{"compound": "tetragonal AgIn2Se4", "space_group": "I-4", "method": "r2SCAN+rVV10", "volume [Å³/atom]": 27.3}
{"compound": "monoclinic Li4Ni3O16P4Sn", "space_group": "Pm", "method": "r2SCAN+U", "formation energy [eV/atom]": -2.22}
{"compound": "rhombohedral In2O6SnZn", "space_group": "R3", "method": "PBEsol, with HSE06's band energies", "weighted hole mobility, the mobility times the density-of-states mass to the power 3/2 [cm²/(V s)]": 110, "hole mobility in the basal plane, where the crystal is tetragonal, trigonal or hexagonal [cm²/(V s)]": 2}
{"compound": "tetragonal Se4Zr5", "space_group": "I4/m", "method": "r2SCAN", "density [g/cm³]": 6.41, "energy above competing phases [meV/atom]": 107, "cohesive energy [eV/atom]": 5.57, "states at Fermi level [per eV per atom]": 0.64}
{"compound": "hexagonal NSc2Zn", "space_group": "P63/mmc", "method": "r2SCAN", "width of the hyperbolic range of photon energy [eV]": 0.00, "chroma C*": 8, "lightness L*": 65, "redness a*": 8, "yellowness b*": -2, "least plasma energy over polarisations [eV]": 2.20}
{"compound": "monoclinic Be2MgTe3", "space_group": "Cc", "method": "r2SCANh", "formation energy [eV/atom]": -0.66}
{"compound": "Ga2SnTe", "space_group": "P-4m2", "system": "(111) surface", "method": "r2SCAN", "surface energy [J/m2]": 0.55}
{"compound": "cubic O4TiV2", "space_group": "Fd-3m", "method": "Boltzmann equation in the hybrid HSE06", "remark": "without scattering by spins", "ratio of the best direction's lattice thermal conductivity to the worst's at 300 K by the Boltzmann equation in HSE06": 1.00, "lattice thermal conductivity in its worst direction at 300 K by the Boltzmann equation in HSE06 [W/(m K)]": 29.17, "mean lattice thermal conductivity in HSE06 at 300 K [W/(m K)]": 29.2}
{"compound": "Pt2Si", "space_group": "I4/mmm", "system": "(101) surface", "method": "PBEsol", "surface energy [J/m2]": 1.52}
{"compound": "MgSb4Te7", "space_group": "P-3m1", "method": "AMSET without the carriers' screening of phonons (r2SCAN's bands fitted to HSE06's, with spin-orbit coupling)", "mobility of holes at 900 K by AMSET [cm²/(V s)]": 24, "peak power factor with holes at 900 K by AMSET [μW/(cm K²)]": 6.3, "Seebeck coefficient with 10¹⁹ holes per cm³ at 900 K by AMSET [μV/K]": 49, "peak figure of merit with holes at 900 K for an assumed lattice": 0.34, "mobility of holes at 900 K by AMSET along the second-best axis [cm²/(V s)]": 31, "rate at which polar phonons scatter holes in the pure crystal at 900 K [per ps]": 119.7}
{"compound": "tetragonal Nd4S3Zn", "space_group": "I4/mmm", "method": "r2SCAN", "remark": "4f moments left out", "magnetic moment [μB/atom]": 0.00}
{"compound": "Na2InAlTe4", "space_group": "I-4", "method": "r2SCAN", "formation energy [eV/atom]": -0.80}
{"compound": "monoclinic Cu2ZnSnS4 (CZTS)", "space_group": "Pc", "experimental value": "Cu2ZnSnS4 (I-4): thermal conductivity = 5.1 W/(m K) (single crystal, 295 K, 3-omega method)", "method": "Boltzmann equation in r2SCAN", "share of the lattice thermal conductivity that is tunnelling between modes at 300 K by the Boltzmann equation in r2SCAN [%]": 2.00, "ratio of the best direction's lattice thermal conductivity to the worst's at 300 K by the Boltzmann equation in r2SCAN": 1.11, "lattice thermal conductivity in its worst direction at 300 K by the Boltzmann equation in r2SCAN [W/(m K)]": 8.00, "mean width of the phonons, as a share of their frequency, at 300 K by the Boltzmann equation in r2SCAN [%]": 2.24, "mean lattice thermal conductivity in r2SCAN at 300 K [W/(m K)]": 8.37}
{"compound": "rhombohedral GeSbTe3", "space_group": "R-3", "method": "vdW-DF-cx", "calculated excess of a free layer's least direct gap over its band gap [eV]": 0.41, "depth of a free layer's highest filled level below the vacuum's [eV]": 4.99, "step in the vacuum level across a free layer [eV]": 0.00, "calculated excess of a free layer's band gap over the crystal's [eV]": 0.74, "net moment of a free layer [μB per nm²]": 0}
{"compound": "tetragonal Cu6O8Ti", "space_group": "I422", "method": "r2SCAN+U", "free path beyond which half of the heat is carried at 300 K by the Boltzmann equation in r2SCAN+U [nm]": 40.4, "share of the heat-carrying phonons' scattering that is by four-phonon collisions at 300 K by the Boltzmann equation in r2SCAN+U [%]": 5.1}
{"compound": "hexagonal AsCTi2", "space_group": "P63/mmc", "method": "r2SCAN", "formation energy [eV/atom]": -1.01}
{"compound": "orthorhombic Hg3S2Te", "space_group": "Fdd2", "method": "r2SCAN+rVV10", "density [g/cm³]": 7.74, "energy above competing phases [meV/atom]": 45, "cohesive energy [eV/atom]": 1.98}
{"compound": "triclinic Fe8O9", "space_group": "P-1", "method": "r2SCAN+U", "density [g/cm³]": 5.47, "energy above competing phases [meV/atom]": 46}
{"compound": "AuCu3-type Pt3Pu", "method": "PBEsol", "mean spin polarisation of a current that phonons alone scatter [%]": -85, "largest spin polarisation along any direction of a current that phonons alone scatter [%]": 85, "size of the mean spin polarisation of a current that phonons alone scatter [%]": 85}
{"compound": "BeZnSi2P4", "space_group": "I-4", "method": "AMSET without the carriers' screening of phonons (r2SCAN's bands fitted to HSE06's, with spin-orbit coupling)", "mobility of electrons at 600 K by AMSET [cm²/(V s)]": 194, "peak power factor with electrons at 600 K by AMSET [μW/(cm K²)]": 55.5, "Seebeck coefficient with 10¹⁹ electrons per cm³ at 600 K by AMSET [μV/K]": -392, "peak figure of merit with electrons at 600 K for an assumed lattice": 1.61, "mobility of electrons at 600 K by AMSET along the second-best axis [cm²/(V s)]": 182, "rate at which polar phonons scatter electrons in the pure crystal at 600 K [per ps]": 20.1}
{"compound": "hcp Gd", "space_group": "P63/mmc", "experimental value": "volume = 33.05 Å³/atom (106 K, diffraction)", "method": "r2SCAN", "volume [Å³/atom]": 33.9}
{"compound": "α-La2O9W2", "method": "Boltzmann equation in the hybrid HSE06", "share of the lattice thermal conductivity that is tunnelling between modes at 300 K by the Boltzmann equation in HSE06 [%]": 22.73, "ratio of the best direction's lattice thermal conductivity to the worst's at 300 K by the Boltzmann equation in HSE06": 1.67, "lattice thermal conductivity in HSE06 at 300 K in the worst direction [W/(m K)]": 1.50, "mean width of the phonons, as a share of their frequency, at 300 K by the Boltzmann equation in HSE06 [%]": 2.93, "mean lattice thermal conductivity at 300 K by the Boltzmann equation in HSE06 [W/(m K)]": 1.96}
{"compound": "trigonal BaO6SiTe", "space_group": "P312", "method": "r2SCAN", "lattice thermal conductivity along a at 300 K by the Boltzmann equation in r2SCAN [W/(m K)]": 10.60, "lattice thermal conductivity along b at 300 K by the Boltzmann equation in r2SCAN [W/(m K)]": 10.60, "lattice thermal conductivity along c at 300 K by the Boltzmann equation in r2SCAN [W/(m K)]": 4.99, "free path beyond which half of the heat is carried at 300 K by the Boltzmann equation in r2SCAN [nm]": 28.0, "mean lattice thermal conductivity with one isotope of each element at 300 K by the Boltzmann equation in r2SCAN [W/(m K)]": 8.84, "share of the heat-carrying phonons' scattering that is by four-phonon collisions at 300 K by the Boltzmann equation in r2SCAN [%]": 5.0}
{"compound": "scheelite-type praseodymium orthovanadate", "method": "derived from first-order quasi-harmonic phonons in HSE06 (with r2SCAN's k-mesh correction)", "thermoelastic relaxation strength at 300 K by HSE06 [parts per thousand]": 8.26}